Calculated properties

formula, symmetry, system, experimental value, theory, cell volume per atom [Å^3/atom]
PbLaZnNbO6, R3, -, -, DFT-PBEsol, 12.9
BaSrCdTeO6, Cm, -, -, mBEEF, 14.5
Ge4C, R3m, -, -, hybrid DFT (HSE06), 18.4
Sn6CSi3, R3m, -, -, PET-OMAD-S (machine-learned potential), 24.1
CsKWO2F4, Cm, -, -, r2SCAN+D3(BJ)-ATM, 17.6
V3Mo, Fm-3m, -, -, PET-MAD-S 1.6 (machine-learned potential), 14.0
BaLa2Se3, P-3m1, -, -, DFT-PBEsol, 29.4
W, Im-3m, +0.5% uniaxial strain along [111], unstrained W (Im-3m): volume 15.85 Å³/atom (diffraction), r2SCAN+rVV10, 15.7
RbNaTa2O6, Fm-3m, -, -, DFT (r2SCAN), 12.8
Mg2YAs2, P-3m1, -, -, DFT-PBEsol, 21.9
ScGaAl2N4, Pmm2, -1% biaxial strain in the (001) plane, -, DFT-PBEsol, 11.5
ScGa2Al3, P-4m2, -, -, hybrid DFT (HSE06), 18.2
ZnIn3SbTe4, P1, -, -, DFT-PBEsol, 33.3
VCrRu2, P4/mmm, -, -, DFT (LDA), 12.8
InTaO4, Cmmm, -, InTaO4 (P2/c): volume 11.98 Å³/atom (diffraction), DFT (LDA), 12.0
Cd2HgZnSe4, Cm, -, -, DFT (LDA), 26.1
rock-salt BaO, Fm-3m, -0.5% biaxial strain in the (001) plane, -, DFT-PBEsol, 20.8
Nb4C2PS, P-6m2, -, -, r2SCAN+SOC, 13.7
Zr4CdGa, I422, -, -, PET-OMAD-S (machine-learned potential), 20.7
thortveitite-type scandium disilicate, -, +1% uniaxial deformation along [001], unstrained Sc2Si2O7 (C2/m): volume 11.47 Å³/atom (diffraction), MACE-MPA-0+D3(BJ) (machine-learned potential), 11.7
Sc2S2Se, Immm, -, -, hybrid DFT (HSE06), 22.8
Rb2ZnSnTe4, I-42m, -, -, PET-MAD-S 1.6 (machine-learned potential), 35.8
In2Ga2As3Sb, Amm2, -, -, DFT-PBEsol, 26.9
Sr2Pb, Fm-3m, -, Sr2Pb (Pnma): volume 38.47 Å³/atom (diffraction), WC, 42.4
ordered HgS0.5Se0.5, P3m1, -, -, vdW-DF2, 32.1
K4Na2Li2TeSe3, Fmm2, -, -, PET-OMat-S (machine-learned potential), 29.1
ordered InP0.6As0.4, Imm2, -, -, DFT-PBEsol, 26.5
NiAs-type TiAs, P63/mmc, at 6 GPa, -, DFT-PBEsol, 16.4
Ti2SSeTe2, P3m1, under biaxial strain of -1.2% in the (0001) plane, -, r2SCAN+rVV10, 23.8
dizirconium carbide (Zr2C), P-3m1, -, -, SevenNet-l3i5 (machine-learned potential), 17.9
Li2TaNbSe6, R3, -, -, MACE-MPA-0 (machine-learned potential), 22.7
K2CaSnO4, P2/m, -, -, DFT-PBEsol, 14.8